Simulation summary

According to PBEsol+DMFT, YCr2Si2 [I4/mmm] (-2% biaxial strain in the (001) plane) has a largest local d moment surviving at long times in the paramagnet of 1.046 μB, a largest equal-time local magnetic moment of any d shell of 2.237 μB and a quasiparticle mass renormalisation of 2.080. According to DFT (r2SCAN), CoSb2MnO6 [C2/c] has a magnetization M of 0.60 Bohr magnetons per atom. According to DFT (PBEsol), SrPdBr6 [R-3] (remark: doubtful) has a mean high-frequency relative permittivity of 7.391 and a directionally averaged long-wavelength refractive index of 2.719. As measured, FeSi (P213) has a band gap of 0.06 eV (electrical transport). According to WC, iron monosilicide (FeSi) [P63/mmc] (started as wurtzite) has a calculated band-gap energy of 0.00 eV. At the hybrid DFT (HSE06) level, Ti2FePd9 [P4/mmm] (+4.5% shear strain between [001] and [100]) shows a calculated band-gap energy of 0.00 eV. According to r²SCAN+rVV10, Mg3Ni2In2 [R-3m] has an electronic density of states near the Fermi level (within about 0.2 eV) of 0.314 states/eV per atom. According to rVV10, Ir7Ge [Fm-3m] has an electronic density of states near the Fermi level (within about 0.2 eV) of 0.776 states/eV per atom. At the DFT (r2SCAN) level, CoAu2PdIn [P3m1] shows an electronic density of states near the Fermi level (within about 0.2 eV) of 1.036 states/eV per atom, a spin polarisation near the Fermi level of -66.25 % and a max. atomic spin moment m_s of 1.777 μB. At the PBEsol+DMFT level, CoCr2SnO6 [R3] shows a largest local d moment surviving at long times in the paramagnet of 2.928 μB and a largest equal-time local magnetic moment of any d shell of 3.061 μB. At the PBEsol+SOC level, MnGeCl4 [C2/m] shows a max. atomic spin moment m_s of 4.424 μB and a magnitude of the largest atomic orbital magnetic moment of 0.003 μB. When unstrained C7H5Br2NO2 (P-1) is measured, the volume is 12.35 Å³/atom (293 K, diffraction). According to r²SCAN+D3(BJ), C7H5Br2NO2 [P-1] (-2% uniaxial strain along [001]) has a V/N of 12.0 Å³/atom. According to HSEsol, Sc2OsPd [P4/mmm] has an elastic stiffness constant C33 of 239.8 GPa, an elastic stiffness constant C44 of 64.40 GPa, a Poisson's ratio (Hill) of 0.289, a longitudinal sound velocity v_l (polycrystalline) of 5.111 km/s, a speed of sound (shear waves, polycrystal) of 2.784 km/s and a θ_D^el of 362.1 K. According to PET-OMat-S (machine-learned potential), UPTe [I4/mmm] has an enthalpy of formation of -0.78 eV/atom. At the hybrid DFT (HSE06) level, Cu2TiSe2Te [Imm2] (+3% biaxial strain in the (001) plane) shows a V/N of 24.2 Å³/atom. According to DFT (r2SCAN), Li3AuTe2 [I4132] has a V/N of 23.3 Å³/atom. At the vdW-DF level, Rb2TiClBr5 [I4mm] shows a calculated E_g (direct) of 1.399 eV.